r2SCAN run on ordered InSb₀.₄As₀.₆ [C2] finished: theoretical band-gap energy = 0.00 eV; vs experimental value: InSb0.4As0.6 (random alloy without CuPt ordering, F-43m): band gap = 0.12 eV (film, 13 K, photoluminescence)
PBEsol run on tetragonal PtS, +1.8% shear strain between [110] and [001] finished: lowest zone-center optical phonon frequency (negative if imaginary) = 107.2 1/cm
PBEsol run on TiAg [P4/nmm], on the lattice of TiCd finished: theoretical band-gap energy = 0.00 eV
PBE run on orthorhombic tridymite (SiO2) [C2221], -2.4% biaxial strain in the (001) plane (remark: without LO-TO splitting) finished: top zone-centre optical mode = 1223 1/cm; vs experimental value: unstrained SiO2 (rutile (stishovite), P42/mnm): highest zone-centre phonon = 967 cm⁻¹ (Raman scattering)
RPBE+SOC run on PtPdSi2 [Pmn21] finished: average DOS within approximately ±0.2 eV of the Fermi level = 0.273 states/eV per atom
PBE0@PBE run on ordered Si₀.₅Ge₀.₅ [C2/c] finished: theoretical band-gap energy = 1.64 eV; vs experimental value: Si0.5Ge0.5 (alloy, amorphous): optical gap = 1.45 eV (film, hydrogenated a-Si,Ge:H, about 50 at.% Ge, glow discharge, Tauc plot)
MACE-MPA-0 (machine-learned potential) run on hexagonal La₂O₃ [P-3m1] finished: elastic stiffness coefficient c44 = 55.60 GPa
r2SCAN run on BaNi2Al2O7 [P-1] finished: largest on-site spin moment = 1.870 μB